Benchmark for Rb2W3O9(TeO3) (P31c)

Volume
- calculated, r2SCAN meta-GGA: 15.73 Å³/atom
- calculated, r²SCAN+rVV10: 15.35 Å³/atom
- experiment: 15.46 Å³/atom (diffraction)